Computed values

At the LDA level, a sheet of SnPbO2 [P4/nmm] (2 layers) shows a calculated direct gap E$_{g}$,dir of 2.087 eV. According to revPBE, the (101) face of Cs$_{2}$SnBr$_{2}$I$_{4}$ [I4/mmm] (t$_{film}$ = 20.5 Å) has a calculated direct gap E$_{g}$,dir of 0.646 eV. As measured, Cs2SnBr2I4 (alloy, Fm-3m) has a band gap of 1.4 eV (film, from diffuse reflectance spectra). At the PBE+D3(BJ) level, the (0001) face of corundum-type indium sesquioxide (t$_{film}$ = 12.3 Å) shows a calculated direct gap E$_{g}$,dir of 1.318 eV. In experiments on In2O3 (Ia-3), the optical gap is 3.75 eV (direct, undoped). According to PBE, monoclinic GaAlO3 [C2/m] has a calculated direct gap E$_{g}$,dir of 3.283 eV. As measured, GaAlO3 (alloy, R-3c) has a band gap of 6.45 eV (film, XPS energy-loss onset). According to PBE0@PBE, the (100) face of magnesium zinc fluoride (MgZnF$_{4}$) [Cmmm] (t$_{film}$ = 13.4 Å) has a calculated direct gap E$_{g}$,dir of 7.510 eV. According to GLLB-SC, magnesium germanium nitride (MgGeN$_{2}$) [P3m1] has a calculated direct gap E$_{g}$,dir of 1.280 eV. Measurements on MgGeN2 (Pna21) find a band gap of 4.28 eV (film, optical transmittance). According to HSE06@PBE, the (11$\bar{2}$0) face of indium gallium nitride (InGaN$_{2}$) [P3m1] (t$_{film}$ = 6.7 Å) has a calculated direct gap E$_{g}$,dir of 1.836 eV. In the lab, In0.5Ga0.5N (alloy, wurtzite, P63mc) shows a band gap of 1.75 eV (film, 295 K, optical absorption). According to PBEsol+D3(BJ), the (100) face of Cd$_{2}$ZnS$_{2}$Se [Imm2] (t$_{film}$ = 8.1 Å) has a calculated direct gap E$_{g}$,dir of 1.722 eV. According to PBE+D3, the (11$\bar{2}$0) face of calcium gallium phosphide (CaGa$_{2}$P$_{2}$) [P6$_{3}$/mmc] (t$_{film}$ = 3.9 Å) has a calculated direct gap E$_{g}$,dir of 0.690 eV. According to HSE06, the (010) face of Al$_{6}$As$_{2}$PSb$_{3}$ [Cm] (t$_{film}$ = 18.7 Å) has a calculated direct gap E$_{g}$,dir of 1.614 eV. According to PBE, the (11-20) surface of InGa3Sb4 [R3m] (8.9 Å film) has a calculated direct gap E$_{g}$,dir of 0.792 eV. When bulk Ga0.75In0.25Sb (alloy, F-43m) is measured, the band gap is 0.5 eV (polycrystal, 300 K, electrical and optical). According to AM05, the (100) face of hafnium titanate (HfTiO$_{4}$) [P2$_{1}$] (t$_{film}$ = 4.9 Å) has a calculated direct gap E$_{g}$,dir of 2.785 eV. According to PBE0@PBE, a film, in (11$\bar{2}$0) orientation, of strontium lead chloride (SrPbCl$_{4}$) (film thickness ~8 Å, {110}-oriented with respect to the parent cubic axes, Ge in place of the outermost Pb) has a calculated direct gap E$_{g}$,dir of 5.361 eV. At the PBE level, the (11$\bar{2}$0) face of yttrium aluminum indium nitride (YAlInN$_{3}$) [P3m1] (t$_{film}$ = 6.5 Å) (remark: doubtful: the gap is so narrow that the bands may be crossed or inverted) shows a calculated direct gap E$_{g}$,dir of 0.075 eV. At the HSE06 level, diamond cubic elemental silicon [Fd$\bar{3}$m] shows a calculated direct gap E$_{g}$,dir of 3.328 eV. Experimentally, Si (Fd-3m) has a smallest direct gap of 3.35 eV (298 K, unstrained, E0' transition at zone centre). According to HSEsol, the (11$\bar{2}$0) face of InAl$_{2}$P$_{2}$As [P3m1] (t$_{film}$ = 6.0 Å) has a calculated direct gap E$_{g}$,dir of 1.188 eV. At the HSE06@PBE level, the (001) surface of ZnS [P42/mnm] (11.4 Å film) shows a calculated direct gap E$_{g}$,dir of 3.580 eV. Experiment gives bulk ZnS (cubic, F-43m) a band gap of 3.8 eV (single crystal). At the HSE06 level, the (10-10) surface of wurtzite HgTe [P63mc] (12.0 Å film) shows a calculated direct gap E$_{g}$,dir of 0.994 eV. In the lab, bulk HgTe (zincblende, F-43m) shows a band gap of 0.0 eV (298 K, zero-gap, direct). At the HSE06 level, In$_{2}$PAs [R3m] shows a calculated direct gap E$_{g}$,dir of 0.820 eV. At the HSE06@PBE level, a sheet of WMoTe4 [Cm] (1 layer) shows a calculated direct gap E$_{g}$,dir of 1.546 eV. At the revTPSS level, the (110) face of zinc-blende indium mononitride (t$_{film}$ = 3.6 Å) shows a calculated direct gap E$_{g}$,dir of 1.210 eV. In the lab, bulk InN (zincblende, F-43m) shows a band gap of 0.61 eV (direct). According to AM05, the (110) face of silicon(IV) selenide (SiSe$_{2}$) [I$\bar{4}$2d] (t$_{film}$ = 8.0 Å) has a calculated direct gap E$_{g}$,dir of 1.884 eV. At the HSE06@PBE level, the (10$\bar{1}$0) face of magnesium cadmium selenide (MgCd$_{2}$Se$_{3}$) [P6$_{3}$mc] (t$_{film}$ = 7.5 Å) shows a calculated direct gap E$_{g}$,dir of 2.385 eV. At the GLLB-SC level, a free-standing 2D crystal of 4H-gallium monoselenide (2-layer-thick film) shows a calculated direct gap E$_{g}$,dir of 2.641 eV. When GaSe (P63mc) is measured, the band gap is 2.3 eV (film, 3 layers, 77 K, scanning tunnelling spectroscopy). According to LDA (VWN), zirconium chloronitride (ZrNCl) [R$\bar{3}$m] has a calculated direct gap E$_{g}$,dir of 2.067 eV. As measured, it has a smallest direct gap of 3.4 eV (at an unstated temperature, by optical absorption). At the PBEsol level, the (10$\bar{1}$0) face of scandium indium gallium oxide (ScInGa$_{2}$O$_{6}$) [P$\bar{3}$m1] (t$_{film}$ = 5.7 Å) shows a calculated direct gap E$_{g}$,dir of 2.146 eV. According to HSE06@PBE, the (100) surface of BaCdSbF [P4/nmm] (9.1 Å film) has a calculated direct gap E$_{g}$,dir of 1.297 eV. At the r²SCAN level, the (11$\bar{2}$0) face of cadmium mercury zinc sulfide (CdHgZn$_{3}$S$_{5}$) [R3m] (t$_{film}$ = 3.9 Å) shows a calculated direct gap E$_{g}$,dir of 2.505 eV. According to LDA, the (11$\bar{2}$0) face of Cd$_{2}$SeTe [P3m1] (t$_{film}$ = 4.4 Å) has a calculated direct gap E$_{g}$,dir of 2.102 eV. According to PBEsol, barium metatantalate (BaTa$_{2}$O$_{6}$) [Pbam] has a calculated direct gap E$_{g}$,dir of 3.477 eV. In experiments on BaTa2O6 (tetragonal, P4/mbm), the band gap is 3.8 eV. According to GLLB-SC, the (010) face of Ga$_{3}$PAs$_{2}$ [Imm2] (t$_{film}$ = 5.9 Å) has a calculated direct gap E$_{g}$,dir of 1.548 eV. According to HSE06@PBE, the (11-20) surface of Al2CO [P-6m2] (6.9 Å film) has a calculated direct gap E$_{g}$,dir of 3.631 eV.